DFT results

- Na2LiRhH6 [P-3m1], +1.6% biaxial strain in the (0001) plane: TPSS computed band gap 3.4 eV
- chalcopyrite silver gallium disulfide: HSE computed band gap 2.3 eV [lab value: band gap = 2.62 eV (298 K)]
- SnAs [P63/mmc]: MS1 computed band gap 0.0 eV
- ZnCdTe2 [Pmc21]: GGA-PBEsol computed band gap 0.9 eV
- RbSrCO3F [P-6m2]: HISS+SOC computed band gap 6.9 eV
- tetragonal ordered Mo₀.₅W₁.₅Nb [P4/mmm]: TPSS computed band gap 0.0 eV
- 1T-VSe2 [P-3m1], +4.5% shear strain between [1-100] and [11-20]: LDA (VWN) computed band gap 0.0 eV
- monoclinic bismuth disulfide (BiS₂) [P2₁]: PBEsol+D3 computed band gap 0.8 eV [lab value: BiS2 (monoclinic high-pressure phase, C2/m): band gap = 1.1 eV (powder, UV-Vis-NIR spectroscopy)]
- monoclinic GeSe₂O₆ [P2₁/c]: SG4 computed band gap 4.0 eV [lab value: band gap = 5.27 eV (powder, optical diffuse reflectance)]
- rhombohedral Al₅PAs₂Sb₂ [R3m]: HISS computed band gap 1.5 eV
- monoclinic PbGe₂Te₃ [Cm], +2% biaxial strain in the (001) plane: LDA computed band gap 0.3 eV
- Au5Sn [R32], +1.5% uniaxial strain along [0001], other dimensions held: HISS computed band gap 0.0 eV [lab value: unstrained Au5Sn (R32): band gap = 0 eV (a metal, no gap)]
- cubic Be₄Se₃O [P-43m], -2% uniaxial strain along [110]: r²SCAN computed band gap 1.9 eV
- tetragonal BeAu₂GeO₄ [I-4]: HSE (remark: doubtful) computed band gap 0.5 eV
- orthorhombic RuIr₅ [Cmmm], +3% biaxial strain in the (001) plane: MS1 computed band gap 0.0 eV
- tetragonal Rb₂MoOBr₅ [I4mm], on the lattice of Cs2MoOBr5: HSE computed band gap 2.5 eV